Simulation summary

hexagonal Ge2Bi2Te5 in P-3m1, neutral Te vacancy (next to 6 Ge), 36-atom cell
functional: HSE06
theoretical largest energy gap near the Fermi level: 0.426 eV
theoretical HOMO-LUMO energy gap ΔEHL: 0.141 eV

HfNb3S8 in #164, two-dimensional structure, 1 layer
functional: PBE+D3(BJ)
average nearest-neighbor distance ⟨dNN⟩: 2.483 angstrom
thickness between the outermost atoms: 3.072 angstrom
lattice parameter a: 6.796 angstrom

tantalum pentoxide (Ta2O5) in #65, (010) surface, 19.7 Å film
functional: HSE06@PBE
valence band maximum below the vacuum level: 6.85 eV

PbSiC2 in #156, neutral vacancy on the Pb sublattice (site 2 of 3), 36-atom cell
functional: PBE0
remark: doubtful: the moment doesn't fit the electron count, so bands are partly filled on this k-mesh
theoretical HOMO-LUMO energy gap ΔEHL: 0.000 eV
total magnetic moment per cell: 3 μB
maximum spin magnetic moment on a single atom: 0.399 μB

HfSiS in #129, Zr at the Hf position, under -1% of biaxial strain in the (001) plane, 1 in 8
functional: GGA-PBEsol
substitution energy: -0.24 eV

TaNbCN in #156
functional: GGA-PBE
average DOS within approximately ±0.2 eV of the Fermi level: 0.523 states/eV per atom
Fermi velocity averaged over the Fermi surface: 3.644 10⁵ m/s

brunogeierite (iron orthogermanate)
functional: r²SCAN
net magnetic moment μ: 1.14 Bohr magnetons per atom

Si2GeSn in #156, (11-20) surface, 8.2 Å film, hydrogen-capped
functional: LDA
remark: doubtful: it includes the strain energy of another functional's geometry
γ (relative to bulk and molecular H2): 0.162 J/m^2

η2-AlCu in C2/m, Ag substituting for Cu (site 3 of 3), 1 in 15
functional: r²SCAN
substitution energy: 0.79 eV

PtNi7 in #12
functional: GGA-PBEsol
lattice parameter a: 8.672 angstrom
lattice parameter b: 5.008 angstrom
cell length c: 4.327 angstrom
lattice angle β of the conventional cell: 109.6 °

BaSn5 in #191
functional: GGA-PBEsol
remark: doubtful
average DOS within approximately ±0.4 eV of the Fermi level: 0.424 states/eV per atom

PdCd3, thin film exposing the (111) face, about 7 Å thick
functional: PBEsol+SOC
average DOS within approximately ±0.2 eV of the Fermi level: 0.446 states/eV per atom

Ti4C3N in #166, (11-20) surface, 6.1 Å film
functional: r²SCAN
average DOS within approximately ±0.2 eV of the Fermi level: 0.452 states/eV per atom

HfC in P63mc, B substituting for C (site 2 of 2), 1 in 16
functional: r2SCAN+D3(BJ)-ATM+SOC
remark: doubtful: it includes the strain energy of another functional's geometry
substitution energy: 2.91 eV

CaMgCr4O8 in #216
functional: GGA-PBEsol
remark: not the ground state
harmonic mean of the directional hole effective masses: 3.849 m_0
maximum spin magnetic moment on a single atom: 2.840 μB
energy of mixing ΔE_mix (reference states: MgCr2O4 and CaCr2O4, both in space group Fd-3m): 13.18 meV per atom

Mo4S3Se3Te2 in #6, neutral vacancy on the Te sublattice (site 1 of 2), 24-atom cell, from the pure elements
functional: TPSS
remark: doubtful: it includes the strain energy of another functional's geometry
energy of formation: 1.90 eV

InGaPSb in #160, neutral antisite P on the Sb sublattice, 28-atom cell
functional: r2SCAN+SOC
average DOS within approximately ±0.4 eV of the Fermi level: 0.099 states/eV per atom

Co3NiSi8 in #65, neutral native Si interstitial, 24-atom cell, from the pure elements
functional: GGA-PBE
remark: doubtful: it includes the strain energy of another functional's geometry
energy of formation: 3.61 eV

chalcopyrite zinc germanium arsenide, Se at the As position, under +3% of biaxial strain in the (001) plane, 1 in 16
functional: GGA-PBEsol
lattice parameter a: 5.829 angstrom
cell length c: 10.92 angstrom
doped-site bond distance d_avg, averaged over the 4 nearest neighbours: 2.555 angstrom
change in average atomic volume: 0.650 %

NbNO in #109
functional: GLLB-SC
theoretical bandgap energy: 2.66 eV
experiment: NbNO (P21/c): optical gap 2.1 eV (at an unstated temperature, on a film)

Co3NiO6 in #146
functional: GGA-PBEsol
net magnetic moment μ: 0.10 Bohr magnetons per atom

3R-tungsten disulfide, two-dimensional structure, 3 layers
functional: LDA+SOC
remark: doubtful
electron affinity: 4.31 eV

delta-AuSn, neutral vacancy on the Au sublattice, 32-atom cell
functional: revPBE
remark: doubtful
average DOS within approximately ±0.4 eV of the Fermi level: 0.379 states/eV per atom

LaOBiSeS, two-dimensional structure
functional: PBEsol+D3(BJ)
valence band maximum below the vacuum level: 5.28 eV

GeBiSbTe4 in #11, two-dimensional structure, 1 layer
functional: HSE06@PBE
theoretical bandgap energy: 1.22 eV
experiment: bulk GeBiSbTe4 (trigonal, R-3m): band gap 0.2 eV

Y2CoAgBi2 in R3m, (11-20) surface, 9.3 Å film
functional: GGA-PBE
valence band maximum below the vacuum level: 3.64 eV

GeSi3 in #160, In at the Si position (next to 3 Ge and 1 Si), under +1.5% of biaxial strain in the (0001) plane ({111} on the underlying cubic axes), 1 in 21
functional: GGA-PBE
lattice parameter a: 3.978 angstrom
cell length c: 19.34 angstrom
doped-site bond distance d_avg, averaged over the 4 nearest neighbours: 2.591 angstrom
change in average atomic volume: 1.327 %

InGaSe2 in #164
functional: MACE-MPA-0+D3(BJ) (machine-learned potential)
remark: without LO-TO splitting
highest-frequency Γ mode without LO–TO splitting: 261 cm⁻¹

Li4Cl3Br in #166
functional: PBE+D3(BJ)
V/N: 16.9 A^3/atom

TiAuCu2 in #123, (110) surface, 8.9 Å film
functional: BLYP
remark: doubtful: it includes the strain energy of another functional's geometry
surface formation energy: 1.02 J/m^2

gamma-molybdenum monocarbide in #187, neutral native C interstitial, 36-atom cell
functional: SCAN
average DOS within approximately ±0.4 eV of the Fermi level: 0.194 states/eV per atom

NaLaZr2O6 in #44
functional: r²SCAN
lattice parameter a: 5.807 angstrom
lattice parameter b: 8.095 angstrom
cell length c: 5.752 angstrom